PBE gives willemite-II Si3N4 (I-43d) a volume of 9.8 Å³/atom. Experimentally, Si3N4 (P63/m) has a volume of 10.39 Å³/atom (150 K, diffraction).
MACE-MPA-0+D3(BJ) (machine-learned potential) predicts that GaAl3O6 (R-3) (-1% biaxial strain in the (0001) plane) has a volume of 9.2 Å³/atom.
PBE gives Sn2GaLiO6 (R3) a volume of 11.4 Å³/atom.
PET-MAD-S 1.6 (machine-learned potential) gives Al2NP (R3m) (+1% uniaxial strain along [1-100]) a volume of 15.0 Å³/atom.
PET-OMat-S (machine-learned potential) predicts that Co3FeB4 (Pm) (+1.5% uniaxial deformation along [001]) has a volume of 7.8 Å³/atom.
SevenNet-0 (machine-learned potential) gives SnHfPb2O6 (P4mm) (at p = 10 GPa) a volume of 13.5 Å³/atom.
SevenNet-l3i5 (machine-learned potential) predicts that Zn2HgSeTe2 (P3m1) has a volume of 29.9 Å³/atom.
PET-OMAD-S (machine-learned potential) predicts that GeSi2N4 (P21/m) has a volume of 11.1 Å³/atom.
r²SCAN predicts that PtRb2Si2 (P-3m1) has a volume of 40.7 Å³/atom.
PBE predicts that In2AsSb (C222) (-1.5% uniaxial strain along [100]) has a volume of 25.7 Å³/atom.
PET-OMat-S (machine-learned potential) predicts that cubic perovskite MnTlF3 has a volume of 16.1 Å³/atom.
GFN1-xTB (tight binding) gives SiGe (P63/mmc) (-2.4% uniaxial deformation along [11-20]) a volume of 22.9 Å³/atom.
PBE gives Sc4AlN5 (I4/mmm) (at 10 GPa) a volume of 10.5 Å³/atom.
PBEsol predicts that TaSiC2 (P3m1) ((0001) plane strained biaxially by -1.5%) has a volume of 11.9 Å³/atom.
PET-OMat-S (machine-learned potential) predicts that Sr2Ag5Zn5 (P6mm) (+0.5% biaxial strain in the (0001) plane) has a volume of 20.9 Å³/atom.
r²SCAN predicts that alpha-Co (P63/mmc) ((0001) plane strained biaxially by +1.2%) has a volume of 10.8 Å³/atom. In the lab, unstrained Co (P63/mmc) shows a volume of 11.07 Å³/atom (diffraction).
PET-OMAD-S (machine-learned potential) gives CuS (P63mc) a volume of 16.8 Å³/atom. In the lab, CuS (P63/mmc) shows a volume of 16.97 Å³/atom (diffraction).
PBE+D3(BJ) gives WMoS3Se (P3m1) (-1.5% biaxial strain in the (0001) plane) a volume of 17.5 Å³/atom.
r²SCAN gives PdPtSi2 (Pmc21) (+1% uniaxial deformation along [001]) a volume of 15.0 Å³/atom.
SevenNet-0 (machine-learned potential) predicts that Zn6CdCaS8 (P-42m) has a volume of 22.2 Å³/atom.
PET-OMat-S+D3(BJ) (machine-learned potential) gives BiSb3Te6 (R3m) (+0.75% biaxial strain in the (0001) plane) a volume of 32.6 Å³/atom.
PBE predicts that Zn3MgS4 (P3m1) has a volume of 21.1 Å³/atom.
r²SCAN predicts that HfNb3O8 (Immm) (-1.6% biaxial strain in the (001) plane) has a volume of 11.7 Å³/atom.
PBE+U predicts that Gd2Y6Rh5C12 (C2/m) has a volume of 14.9 Å³/atom.